Formula & Symmetry & Case & Method & Remark & Result & expt. \\
\hline
Ca3S8SnSr3 & R-3m, no. 166 & +3% axial strain along [11-20] at fixed cross-section & HSE & - & calculated band gap 2.07 eV & - \\
Ca3Y & Pm-3m, no. 221 & - & HSE & - & calculated band gap 0.00 eV & - \\
Ag2O5Sc2Se2Sr3 & I4/mmm, no. 139 & - & MACE-MPA-0 (machine-learned potential) & - & cell volume per atom 17.4 A^3/atom & - \\
GaHfMgZn & Pmmm, no. 47 & (010) biaxial strain, ε = +1.5% & AM05 & - & N(E) within ~0.2 eV of E_F 0.339 states/eV per atom; average v_F 6.264 10⁵ m/s; strain energy per atom 4.134 meV atom⁻¹; half-trace of the in-plane stress tensor (compression negative) 2.564 GPa & - \\
ordered In0.25Ga0.5Al0.25As & R3m, no. 160 & - & r2SCAN+D3(BJ)-ATM & doubtful: it includes the strain energy of another functional's geometry & formation enthalpy -0.45 eV per atom & - \\
AlN5Sc2Y2 & R-3m, no. 166 & - & GGA-PBEsol & - & lowest zone-centre optic mode frequency (negative when imaginary) 92.17 cm^-1 & - \\
CoSe2 & Pnnm & on the lattice of CoTe2 & GGA-PBEsol & doubtful & N(E) within ~0.2 eV of E_F 0.596 states/eV per atom & - \\
magnesite (MgCO3) & R-3c & at 5 GPa & r²SCAN & - & C33 188.2 GPa; C44 70.96 GPa; polycrystalline Poisson's ratio ν (Hill average) 0.261; polycrystalline longitudinal sound velocity 8.955 km s⁻¹; v_t (polycrystal) 5.093 km s⁻¹; Debye temperature derived from elastic moduli 814.0 K & MgCO3 (R-3c) at ambient pressure: C44 = 59.7 GPa (Brillouin spectroscopy), Poisson's ratio = 0.25, Debye temperature = 746.8 K (single crystal, 298 K, from elastic constants, Hill average from single-crystal elastic constants, ultrasonic pulse); MgCO3 (calcite type, R-3c) at ambient pressure: transverse speed of sound = 4.751 km/s (298 K, Hill average from measured single-crystal stiffnesses, ultrasonic pulse); MgCO3 (magnesite, R-3c) at ambient pressure: C33 = 156 GPa, longitudinal speed of sound = 8.2 km/s \\
copper zinc tin sulphide & I-4, no. 82 & - & BEEF-vdW & doubtful: the gap is so narrow that the bands may be crossed or inverted & calculated smallest valence-to-conduction band gap at the same k-point 0.144 eV & - \\
La2Mg3Sr & P4/mmm, no. 123 & - & MACE-MPA-0 (machine-learned potential) & - & C44 27.68 GPa; polycrystalline Poisson's ratio ν (Hill average) 0.256 & - \\
Ba2InPO6 & Fm-3m & +1.5% biaxial strain in the (001) plane & TASK & - & calculated band gap 1.93 eV & - \\
ordered Ga0.5Al0.5N & R-3m, no. 166 & pressure: 16 GPa & r²SCAN & - & cell length a 2.869 Å; c lattice constant 14.06 Å; density 6.198 g/cc; average nearest-neighbor distance ⟨d_NN⟩ 2.015 Å; shortest Al–X distance (X in the first shell) 2.000 Å; maximum distance from Al to its first-shell neighbors 2.000 Å & - \\
AgCl6Ti & P-1, no. 2 & - & GGA-PBEsol & - & net magnetic moment μ 0.12 μB/atom & - \\
YVO4 & I41/amd & - & GGA-PBEsol & - & C44 45.87 GPa; polycrystalline Poisson's ratio ν (Hill average) 0.337; polycrystalline longitudinal sound velocity 6.927 km s⁻¹; v_t (polycrystal) 3.438 km s⁻¹; Debye temperature derived from elastic moduli 486.7 K & C44 = 48.2 GPa (zircon, 300 K, ultrasonic); YVO4 (I41/amd): Poisson's ratio = 0.33 (single crystal, Nd-doped) \\
MnPd5 & P-62m, no. 189 & [1-100], [11-20] shear strain component = +2.25% & r²SCAN & not the ground state & N(E) within ~0.2 eV of E_F 0.873 states/eV per atom; spin polarization near E_F -36.01 %; max. atomic spin moment m_s 4.241 Bohr magnetons & - \\
molybdenum monophosphide & P6_3/mmc, no. 194 & - & HSE & - & calculated band gap 0.00 eV & MoP (P-6m2): band gap = 0 eV (a metal, no gap) \\
Al2AsBi3In2 & P3m1, no. 156 & - & vdW-DF3-opt1 & - & cell volume per atom 32.5 A^3/atom & - \\
AlGaN3Sc & P-3m1, no. 164 & - & GGA-PBEsol & - & hole eff. mass (directional harmonic avg.) 0.632 m₀; VRH shear modulus G 161.1 GPa; Young's modulus (Voigt–Reuss–Hill average) 392.1 GPa; C11 471.6 GPa; C12 127.2 GPa & - \\
AgCuPbTe4Zn & I-4, no. 82 & - & GGA-PBEsol & metallic, and in good metals electrons carry most of the heat; the lattice part leaves out scattering by electrons, so may be too high & lowest zone-centre optic mode frequency (negative when imaginary) 36.67 cm^-1; directionally averaged lattice thermal conductivity κ_L at room temperature 3.345 W m⁻¹ K⁻¹; κ_ph(300 K) perpendicular to the c axis 3.499 W m⁻¹ K⁻¹; c-axis phonon thermal conductivity κ_ph at room temperature 3.036 W m⁻¹ K⁻¹; mean κ_lat of the monoisotopic crystal at room temperature 3.367 W m⁻¹ K⁻¹ & - \\
NbPt3 & I4/mmm, no. 139 & - & GGA-PBEsol & - & lowest zone-centre optic mode frequency (negative when imaginary) 117.4 cm^-1; phonon-limited in-plane resistivity ρ_ab at room temperature 16.13 μΩ·cm; phonon-limited resistivity along the c axis at room temperature 14.43 μΩ·cm; electron-phonon coupling strength λ 0.304; electron MFP at room temperature 8.606 nm & - \\
Ta2C & P-31m & - & mBEEF & - & calculated band gap 0.00 eV & Ta2C (hexagonal): band gap = 0 eV (metallic, no gap) \\
Al5Ni4Pt & P4/mmm, no. 123 & - & rSCAN & - & formation enthalpy -0.74 eV per atom & - \\
F2LaLu3N2Se2 & Cm, no. 8 & (010) biaxial strain, ε = +1% & r²SCAN & - & strain energy per atom 1.594 meV atom⁻¹; half-trace of the in-plane stress tensor (compression negative) 1.322 GPa & - \\
Bi2O2Sr5 & P4/mmm, no. 123 & - & HSE & - & cell length a 5.085 Å; c lattice constant 10.06 Å; density 5.670 g/cc; average nearest-neighbor distance ⟨d_NN⟩ 2.721 Å; average bond length from Sr to its 2 closest atoms 2.541 Å & - \\